Calculated properties

In experiments on SiC (24-layer polytype, R3m), the volume is 10.37 Å³/atom (diffraction). r2SCAN+D3(BJ) gives SiC in P42/mnm a volume of 10.7 Å³/atom.
PET-OMat-S+D3(BJ) (machine-learned potential) gives Ba2Pd2SeS3 in Pm a volume of 25.8 Å³/atom.
SevenNet-l3i5 (machine-learned potential) predicts that Mg3FeO4 in Pm-3m, No. 221 has a volume of 9.8 Å³/atom.
DFT-PBEsol predicts that CuGa2PS2 in I-4m2, No. 119 has a volume of 18.9 Å³/atom.
SevenNet-l3i5 (machine-learned potential) gives CsZnBr3 in C2/m, No. 12 a volume of 40.7 Å³/atom.
DFT-PBEsol predicts that Ti5Zn2Al in I4/mmm, No. 139 has a volume of 15.5 Å³/atom.
DFT-PBEsol gives ordered Cd0.2Zn0.8S in Imm2, No. 44 a volume of 20.2 Å³/atom.
rev-vdW-DF2 gives PtPd3Se8 in C2/m, No. 12 a volume of 20.1 Å³/atom.
DFT-r2SCAN gives ordered Si0.5Sn0.5 in P-3m1, No. 164 a volume of 27.1 Å³/atom.
DFT-PBEsol predicts that SrCuGe3 in Fmm2, No. 42 has a volume of 19.5 Å³/atom.
vdW-DF3-opt1 gives ordered Sn0.5Ge0.5C in Amm2, No. 38 a volume of 19.1 Å³/atom.
DFT-r2SCAN predicts that TaTiMoPt in I4/mmm, No. 139 has a volume of 16.2 Å³/atom.
In the lab, SrRuO3 (Pnma) shows a volume of 12.08 Å³/atom (diffraction). DFT-r2SCAN gives SrRuO3 in Imma, No. 74 a volume of 12.2 Å³/atom.
DFT-PBEsol predicts that Ba4Sr3Ca2 in C2/m has a volume of 51.4 Å³/atom.
DFT-r2SCAN predicts that Ba4Li3AgCu4As8 in I-42m, No. 121 has a volume of 21.0 Å³/atom.
vdW-DF3-opt2 gives ordered Rb0.5K0.5NaSe in P4mm, No. 99 a volume of 29.5 Å³/atom.
SevenNet-0 (machine-learned potential) predicts that ordered PbSe0.25Te0.5S0.25 in Cmmm, No. 65 has a volume of 32.4 Å³/atom.
When KCl (Fm-3m) is measured, the volume is 31.08 Å³/atom (298 K, diffraction). DFT (LDA) gives rocksalt KCl a volume of 28.0 Å³/atom.
DFT-PBEsol predicts that Hf4CN in I41md, No. 109 has a volume of 15.5 Å³/atom.
DFT-r2SCAN gives Ti2Mn3Si in P63/mmc a volume of 12.5 Å³/atom.
As measured, LiO2 (Fm-3m) has a volume of 8.59 Å³/atom (diffraction). BEEF-vdW predicts that pyrite LiO2 has a volume of 9.8 Å³/atom.
DFT-PBEsol predicts that Sc4Pt3Sn in Pmm2, No. 25 has a volume of 19.2 Å³/atom.
DFT-r2SCAN gives Cd4MgZn3O8 in P1 a volume of 13.9 Å³/atom.
In experiments on Pd3B (Pnma), the volume is 12.49 Å³/atom (diffraction). DFT-PBEsol predicts that Pd3B in P6322, No. 182 has a volume of 13.0 Å³/atom.
DFT-PBEsol gives MgAg2TeSe4 in Imma, No. 74 a volume of 21.6 Å³/atom.
DFT-PBEsol predicts that K3H2F in Immm, No. 71 has a volume of 20.6 Å³/atom.
TPSSh gives Cs2K2ZnBi2 in R-3m a volume of 50.3 Å³/atom.
DFT-r2SCAN gives CaAsP2 in P-1, No. 2 a volume of 21.6 Å³/atom.
DFT-PBEsol predicts that CoCrAs2 in Pmn21, No. 31 has a volume of 13.7 Å³/atom.
BEEF-vdW predicts that V2CrCo in P4/mmm, No. 123 has a volume of 12.2 Å³/atom.
MACE-MPA-0 (machine-learned potential) predicts that Pd5O8 in F-43m, No. 216 has a volume of 13.4 Å³/atom.
PET-OMAD-S+D3(BJ) (machine-learned potential) predicts that YInI6 in C2, No. 5 has a volume of 36.3 Å³/atom.